First-principles data

compound & space group & method & remark & formation energy [eV/atom] & measured \\
\hline
TlZnF3 & Pm-3m & r2SCAN meta-GGA & - & -2.35 & - \\
TiReSn2S8 & C2/m & HSE06 hybrid DFT & - & -0.57 & - \\
tetragonal ZnLaSi & I4$_1$md, No. 109 & r2SCAN meta-GGA & - & -0.71 & - \\
tetragonal ordered K$_{0.5}$Li$_{0.5}$AlSi & P4mm, No. 99 & r2SCAN+rVV10 & doubtful: it includes the strain energy of another functional's geometry & -0.13 & - \\
PtAu & R-3m & MS2 & - & 0.03 & - \\
Rh4Zn3Al & I4/mmm & optPBE-vdW & - & -0.57 & - \\
hexagonal SnCdSSe & P$\bar{6}$m2, No. 187 & r2SCAN+rVV10 & - & -0.54 & - \\
rhombohedral ScLa$_4$ & R$\bar{3}$m, No. 166 & WC & doubtful: it includes the strain energy of another functional's geometry & 0.06 & - \\
LiCu6In & P-6m2 & PET-OMAD-S (machine-learned potential) & - & 0.00 & - \\
Ca2LaY & P4mm & r2SCAN meta-GGA & - & 0.05 & - \\
ScYN2 & P4/nmm & r2SCAN meta-GGA & - & -2.06 & - \\
tetragonal AuRb$_2$I & P4/mmm, No. 123 & HSE06 hybrid DFT & - & -0.93 & - \\
NaGa4 & I4/mmm & HSE06 hybrid DFT & - & -0.15 & - \\
monoclinic Ca$_6$SeTe$_2$S$_3$ & C2, No. 5 & r2SCAN meta-GGA & - & -2.21 & - \\
In2Ga3P3Sb2 & R3m & SOGGA & - & -0.10 & - \\
tetragonal BiSr$_2$H$_2$ & I4/mmm, No. 139 & SevenNet-0 (machine-learned potential) & doubtful: it relaxed to a cell whose proportions differ from the given one's by over 8% & -0.72 & - \\
monoclinic ordered TlI$_{0.75}$Cl$_{0.25}$ & Cm, No. 8 & rVV10 & - & -0.95 & - \\
TiMoS2Te2 & P3m1 & TM & doubtful: it includes the strain energy of another functional's geometry & -0.79 & - \\
CdRh2In & Fm-3m & PET-OMAD-S (machine-learned potential) & - & -0.31 & - \\
tetragonal AlAsSiO & P4/nmm, No. 129 & r2SCAN meta-GGA & - & -1.00 & - \\
TaNbC2 & P-6 & PET-MAD-S 1.6 (machine-learned potential) & - & -0.28 & - \\
Sc6Co2NiPt3 & I4mm & r2SCAN meta-GGA & doubtful & -0.88 & - \\
HfTi2Pt9 & P-3m1 & r2SCAN meta-GGA & - & -0.99 & - \\
trigonal Mg$_2$BaS$_3$ & P$\bar{3}$m1, No. 164 & vdW-DF-cx & doubtful: it includes the strain energy of another functional's geometry & -1.80 & - \\
MgGaScSe2Te2 & C2 & DFT (PBEsol) & - & -0.81 & - \\
tetragonal PtTiZr & P4/nmm, No. 129 & MS1 & - & -0.77 & - \\
Nb4Mo3Ni & Pmmm & optB86b-vdW & doubtful: it includes the strain energy of another functional's geometry & -0.09 & - \\
tetragonal MgPb$_4$TeSe$_4$ & I4/m, No. 87 & HSE06 hybrid DFT & doubtful: it includes the strain energy of another functional's geometry & -0.69 & - \\
rhombohedral TiNa$_2$TeO$_6$ & R$\bar{3}$, No. 148 & r2SCAN meta-GGA & - & -2.11 & - \\
trigonal WZr$_3$Ti$_2$C$_3$ & P3m1, No. 156 & SOGGA & - & -0.51 & - \\
monoclinic calcium metaniobate (CaNb$_2$O$_6$) & C2/m, No. 12 & DFT (PBEsol) & - & -2.92 & CaNb2O6 (Pbcn): formation enthalpy -2664 kJ/mol (powder, 298.15 K) \\
rhombohedral TlS$_3$Cl & R3m, No. 160 & r2SCAN meta-GGA & - & -0.08 & - \\